compound & space group & functional & remark & result & observed \\
\hline
CePt$_{3}$Si & P4mm, no. 99 & r2SCAN & the magnetic order is undecided & maximum local magnetic moment 0.89 μ_B; magnetic polarization J 0.00 T; magnitude of the spin polarization at the Fermi level 0.00 %; FM stabilisation energy against the most favourable competing order -2 meV per magnetic atom & ordered moment 0.16 μB (tetragonal P4mm, CePt3B type, for Ce, approximate) \\
Hf4TiN4 & I4/m & r2SCAN & the magnetic order is undecided & maximum local magnetic moment 0.22 μ_B; magnetic polarization J 0.05 T; magnitude of the spin polarization at the Fermi level 14 %; FM stabilisation energy against the most favourable competing order -2 meV per magnetic atom & - \\
AlCrO$_{3}$ & R$\bar{3}$, no. 148 & r2SCAN & - & maximum local magnetic moment 2.38 μ_B; magnetic polarization J 0.00 T; FM stabilisation energy against the most favourable competing order -97 meV per magnetic atom & - \\
Hf4FeN2 & Cmcm & r2SCAN & the magnetic order is undecided & maximum local magnetic moment 1.31 μ_B; magnetic polarization J 0.00 T; magnitude of the spin polarization at the Fermi level 0.00 %; FM stabilisation energy against the most favourable competing order -3 meV per magnetic atom & - \\
Fe$_{5}$Rh$_{4}$Ge & C2/m, no. 12 & r2SCAN & - & maximum local magnetic moment 3.32 μ_B; magnetic polarization J 1.66 T; magnitude of the spin polarization at the Fermi level 46 %; FM stabilisation energy against the most favourable competing order 61 meV per magnetic atom & - \\
WCo$_{7}$ & P$\bar{6}$m2, no. 187 & r2SCAN & - & maximum local magnetic moment 2.03 μ_B; magnetic polarization J 1.15 T; magnitude of the spin polarization at the Fermi level 50 %; FM stabilisation energy against the most favourable competing order 64 meV per magnetic atom & - \\
LiYNiF$_{6}$ & P4$_{2}$nm, no. 102 & r²SCAN+U & the magnetic order is undecided & maximum local magnetic moment 1.76 μ_B; magnetic polarization J 0.21 T; FM stabilisation energy against the most favourable competing order 0.0 meV per magnetic atom & - \\
GdGaCl & P$\bar{3}$m1, no. 164 & r²SCAN+rVV10 & - & maximum local magnetic moment 7.06 μ_B; magnetic polarization J 0.00 T; FM stabilisation energy against the most favourable competing order -16 meV per magnetic atom & - \\
Co$_{4}$ZnSi$_{3}$ & R3, no. 146 & r2SCAN & - & maximum local magnetic moment 0.69 μ_B; magnetic polarization J 0.29 T; magnitude of the spin polarization at the Fermi level 44 %; FM stabilisation energy against the most favourable competing order 27 meV per magnetic atom & - \\
Ti$_{2}$V & I4/mmm, no. 139 & r2SCAN & - & maximum local magnetic moment 2.16 μ_B; magnetic polarization J 0.00 T; magnitude of the spin polarization at the Fermi level 0.00 %; FM stabilisation energy against the most favourable competing order -190 meV per magnetic atom & - \\
rubidium manganate(VI) & Pnma, no. 62 & r²SCAN+U & the magnetic order is undecided & maximum local magnetic moment 0.82 μ_B; magnetic polarization J 0.09 T; FM stabilisation energy against the most favourable competing order 0.0 meV per magnetic atom & - \\
Ni$_{6}$ZnSn & Fm$\bar{3}$m, no. 225 & r2SCAN & - & maximum local magnetic moment 0.37 μ_B; magnetic polarization J 0.23 T; magnitude of the spin polarization at the Fermi level 62 %; FM stabilisation energy against the most favourable competing order 18 meV per magnetic atom & - \\
Mn3Nb6O11 & P-3m1 & r²SCAN+U & the magnetic order is undecided & maximum local magnetic moment 4.21 μ_B; magnetic polarization J 0.00 T; FM stabilisation energy against the most favourable competing order -29 meV per magnetic atom & - \\
MnInAlS4 & I-4 & r²SCAN+rVV10 & - & maximum local magnetic moment 4.20 μ_B; magnetic polarization J 0.00 T; FM stabilisation energy against the most favourable competing order -6 meV per magnetic atom & - \\
Cs$_{12}$K$_{3}$Au$_{4}$ & Im$\bar{3}$m, no. 229 & r2SCAN & - & maximum local magnetic moment 0.03 μ_B; magnetic polarization J 0.00 T; magnitude of the spin polarization at the Fermi level 0.00 % & - \\
Hf$_{2}$MoO$_{6}$ & P$\bar{1}$, no. 2 & r²SCAN+U & the magnetic order is undecided & maximum local magnetic moment 1.15 μ_B; magnetic polarization J 0.23 T; FM stabilisation energy against the most favourable competing order 0.0 meV per magnetic atom & - \\
LiCrGeO$_{4}$ & P4$_{1}$22, no. 91 & r2SCAN & - & maximum local magnetic moment 2.40 μ_B; magnetic polarization J 0.00 T; FM stabilisation energy against the most favourable competing order -26 meV per magnetic atom & - \\
Fe8Co2Ga & C2/m & r2SCAN & - & maximum local magnetic moment 2.87 μ_B; magnetic polarization J 2.21 T; magnitude of the spin polarization at the Fermi level 37 %; FM stabilisation energy against the most favourable competing order 119 meV per magnetic atom & - \\
PtTh$_{3}$Te$_{2}$ & P4/mmm, no. 123 & r²SCAN+rVV10 & the magnetic order is undecided & maximum local magnetic moment 0.26 μ_B; magnetic polarization J 0.00 T; magnitude of the spin polarization at the Fermi level 0.00 %; FM stabilisation energy against the most favourable competing order -2 meV per magnetic atom & - \\
Zr$_{5}$Cd$_{3}$ & P4/mmm, no. 123 & r2SCAN & the magnetic order is undecided & maximum local magnetic moment 0.48 μ_B; magnetic polarization J 0.04 T; magnitude of the spin polarization at the Fermi level 2 %; FM stabilisation energy against the most favourable competing order 1 meV per magnetic atom & - \\
K$_{5}$NaNi$_{5}$(P$_{2}$O$_{7}$)$_{4}$ & P1, no. 1 & r²SCAN+U & the magnetic order is undecided & maximum local magnetic moment 1.73 μ_B; magnetic polarization J 0.04 T; FM stabilisation energy against the most favourable competing order -1 meV per magnetic atom & - \\
BaFeF$_{4}$ & Cmc2$_{1}$, no. 36 & r²SCAN+rVV10 & - & maximum local magnetic moment 3.36 μ_B; magnetic polarization J 0.00 T; FM stabilisation energy against the most favourable competing order -33 meV per magnetic atom & ordered moment 4.1 μB (for Fe, 4.2 K) \\
Sc$_{2}$InAl & P4/mmm, no. 123 & r2SCAN & - & maximum local magnetic moment 0.30 μ_B; magnetic polarization J 0.00 T; magnitude of the spin polarization at the Fermi level 0.00 %; FM stabilisation energy against the most favourable competing order -8 meV per magnetic atom & - \\
Bi17W3O34 & P1 & r²SCAN+U+rVV10 & the magnetic order is undecided & maximum local magnetic moment 0.34 μ_B; magnetic polarization J 0.01 T; FM stabilisation energy against the most favourable competing order 0.0 meV per magnetic atom & - \\
LiNbO3-type FeScO$_{3}$ & - & r²SCAN+U & - & maximum local magnetic moment 3.91 μ_B; magnetic polarization J 0.00 T; FM stabilisation energy against the most favourable competing order -165 meV per magnetic atom & ordered moment 3.71 μB (for Fe, 5 K, neutron powder diffraction) \\
LaY$_{2}$Mg$_{2}$ & I4/mmm, no. 139 & r2SCAN & the magnetic order is undecided & maximum local magnetic moment 0.23 μ_B; magnetic polarization J 0.05 T; magnitude of the spin polarization at the Fermi level 7 % & - \\
La$_{5}$Si$_{3}$O$_{13}$ & P6$_{3}$/m, no. 176 & r2SCAN & - & maximum local magnetic moment 0.17 μ_B; magnetic polarization J 0.00 T; FM stabilisation energy against the most favourable competing order -2 meV per magnetic atom & - \\
RbBaMnO$_{4}$ & Pnma, no. 62 & r²SCAN+U & the magnetic order is undecided & maximum local magnetic moment 1.53 μ_B; magnetic polarization J 0.19 T; FM stabilisation energy against the most favourable competing order 0.0 meV per magnetic atom & - \\
UIr2Ge2 & P4/nmm & r2SCAN & - & maximum local magnetic moment 2.34 μ_B; magnetic polarization J 0.00 T; magnitude of the spin polarization at the Fermi level 0.00 %; FM stabilisation energy against the most favourable competing order -125 meV per magnetic atom & - \\
Tb2MnC4 & Ibam & r2SCAN & 4f moments left out & maximum local magnetic moment 2.53 μ_B; magnetic polarization J 0.00 T; magnitude of the spin polarization at the Fermi level 0.00 %; FM stabilisation energy against the most favourable competing order -125 meV per magnetic atom & - \\
Sc$_{3}$ZrO & P4/mmm, no. 123 & r²SCAN+rVV10 & - & maximum local magnetic moment 1.00 μ_B; magnetic polarization J 0.00 T; magnitude of the spin polarization at the Fermi level 0.00 %; FM stabilisation energy against the most favourable competing order -34 meV per magnetic atom & - \\
L21 Co$_{2}$MnSn & - & r2SCAN & - & maximum local magnetic moment 3.41 μ_B; magnetic polarization J 1.15 T; magnitude of the spin polarization at the Fermi level 29 %; FM stabilisation energy against the most favourable competing order 100 meV per magnetic atom & ordered moment 3.6 μB (L2_1, for Mn); Co2MnSn (Fm-3m): saturation magnetisation 0.993 T (298 K, effective magnetisation, includes small anisotropy contribution; 100 nm film, ferromagnetic resonance) \\